How well do first-principles methods describe ZnTe (F-43m)?

### Lattice thermal conductivity at 300 K
| source | value | notes |
|---|---|---|
| Boltzmann equation in PET-MAD, on a structure that the potential relaxed and DFT didn't, by the Boltzmann equation in a learned potential | 28.24 W/(m K) | calculated |
| expt. | 13.21 W/(m K) | thermal conductivity, 295 K, photopyroelectric diffusivity and effusivity |